Computed values

compound & symmetry & measured & theory & remark & result \\
\hline
delafossite CuGaO2 & - & a = 2.98, c = 17.1 Å (delafossite) & r²SCAN+D3 & - & lattice constant a 2.953 Å; cell parameter along the c axis 17.122 Å \\
BaHgSe2 & Pmc21 & - & DFT-PBEsol & - & E_form -1.17 eV per atom \\
spinel CdCr2S4 & Fd-3m & ordered moment 3 μB (normal cubic spinel, single crystal, for Cr, 2 K, SQUID magnetometry) & PBE+D3 & D3 may have made this false & spin magnetic moment of Cr 2.68 Bohr magnetons \\
orthorhombic LaFeO3 & - & saturation moment per atom 0.0088 μB (orthorhombic perovskite, single crystal, in a saturating field, weak ferromagnetic moment of canted antiferromagnet, bulk) & BEEF-vdW & in its own antiferromagnetic order & total magnetic moment per atom 0.00 Bohr magnetons per atom \\